Computed values

| Crystal | Symmetry | System | Theory | Result | expt. |
|---|---|---|---|---|---|
| O4SiTi | #186 | ε_biax = +0.5% in the (0001) plane | DFT-PBEsol | cell length a 5.638 Å; c 9.092 Å; density ρ 1.857 g/cm³; mean nearest-neighbour (NN) spacing 1.663 Å; shortest center-to-vertex distance in the O coordination polyhedron 1.636 Å; maximum first-shell O–neighbour separation r_max 1.804 Å | - |
| GeMg2O4Sn | #8 | - | rev-vdW-DF2 | cell length a 4.560 Å; lattice parameter b 4.384 Å; c 10.18 Å; density ρ 4.965 g/cm³; mean nearest-neighbour (NN) spacing 2.006 Å; conventional unit cell angle β 92.74 degrees | - |
| Mg2C | Fm-3m | - | DFT-PBEsol | cell length a 5.424 Å; density ρ 2.523 g/cm³; mean nearest-neighbour (NN) spacing 2.349 Å; shortest center-to-vertex distance in the C coordination polyhedron 2.349 Å; maximum first-shell C–neighbour separation r_max 2.349 Å | density 2.503 g/cm³ (cubic) |
| Hf2O9Pb3Zr | #123 | - | DFT (LDA) | cell length a 4.089 Å; c 12.27 Å; density ρ 9.821 g/cm³; mean nearest-neighbour (NN) spacing 2.210 Å; shortest center-to-vertex distance in the Zr coordination polyhedron 2.045 Å; maximum first-shell Zr–neighbour separation r_max 2.065 Å | - |
| GeSiC2 | P3m1 | - | DFT (r2SCAN) | cell length a 3.149 Å; c 16.25 Å; density ρ 4.450 g/cm³; mean nearest-neighbour (NN) spacing 1.882 Å | - |
| GeN4Si2 | #6 | ε_biax = -2.4% in the (100) plane | DFT-PBE | cell length a 7.873 Å; lattice parameter b 2.924 Å; c 7.653 Å; density ρ 3.968 g/cm³; mean nearest-neighbour (NN) spacing 1.748 Å; shortest center-to-vertex distance in the Ge coordination polyhedron 1.813 Å | - |
| Cu2FeS4Sn | #42 | ε_biax = -1.5% in the (001) plane | DFT-PBE | cell length a 7.613 Å; lattice parameter b 7.620 Å; c 10.94 Å; density ρ 4.501 g/cm³; mean nearest-neighbour (NN) spacing 2.313 Å; shortest center-to-vertex distance in the Fe coordination polyhedron 2.280 Å | unstrained Cu2FeS4Sn (stannite, I-42m): density 4.4 g/cm³ (mineral specific gravity) |
| CaSb2Zn2 | #164 | at p = 6 GPa | DFT-PBE | cell length a 4.352 Å; c 7.157 Å; density ρ 5.861 g/cm³; mean nearest-neighbour (NN) spacing 2.738 Å; shortest center-to-vertex distance in the Zn coordination polyhedron 2.651 Å; maximum first-shell Zn–neighbour separation r_max 2.730 Å | CaSb2Zn2 (P-3m1) at ambient pressure: a = 4.441 Å |
| S2Se3Te3Zn8 | #6 | ε_biax = -3% in the (001) plane | DFT-PBE | cell length a 6.923 Å; lattice parameter b 4.001 Å; c 13.75 Å; density ρ 5.262 g/cm³; mean nearest-neighbour (NN) spacing 2.444 Å; shortest center-to-vertex distance in the S coordination polyhedron 2.341 Å | - |
| GeNi3PdSi | #51 | - | DFT-PBE | cell length a 5.007 Å; lattice parameter b 3.699 Å; c 8.176 Å; density ρ 8.404 g/cm³; mean nearest-neighbour (NN) spacing 2.394 Å | - |
| Ga2InO6Sc | #146 | - | DFT-PBEsol | cell length a 5.193 Å; c 14.04 Å; density ρ 6.008 g/cm³; mean nearest-neighbour (NN) spacing 1.977 Å | - |
| HfN2Ti | #187 | - | DFT-PBE | cell length a 3.058 Å; c 5.281 Å; density ρ 9.877 g/cm³; mean nearest-neighbour (NN) spacing 2.191 Å | - |
| LaNiO4Sc | #107 | - | DFT-PBEsol | cell length a 3.681 Å; c 12.00 Å; density ρ 6.261 g/cm³; mean nearest-neighbour (NN) spacing 1.975 Å | - |
| As2Zn3 | #224 | at p = 4 GPa | DFT-PBE | cell length a 5.827 Å; density ρ 5.807 g/cm³; mean nearest-neighbour (NN) spacing 2.523 Å; average distance from the As site to its 6 nearest neighbors 2.523 Å | As2Zn3 (Pn-3m) at ambient pressure: a = 5.81 Å (diffraction); As2Zn3 (tetragonal) at ambient pressure: density 5.528 g/cm³ |
| GeSe4Sn | #164 | uniaxial strain ε = +1.2% along [0001] | r²SCAN+D3(BJ) | cell length a 3.709 Å; c 12.49 Å; density ρ 5.661 g/cm³; mean nearest-neighbour (NN) spacing 2.637 Å; shortest center-to-vertex distance in the Sn coordination polyhedron 2.682 Å; maximum first-shell Sn–neighbour separation r_max 2.682 Å | - |
| MoSeTe | #186 | ε_biax = -0.5% in the (0001) plane | PBE+D3(BJ) | cell length a 3.369 Å; c 13.20 Å; density ρ 7.744 g/cm³; mean nearest-neighbour (NN) spacing 2.593 Å; shortest center-to-vertex distance in the Te coordination polyhedron 2.709 Å; maximum first-shell Te–neighbour separation r_max 2.709 Å | - |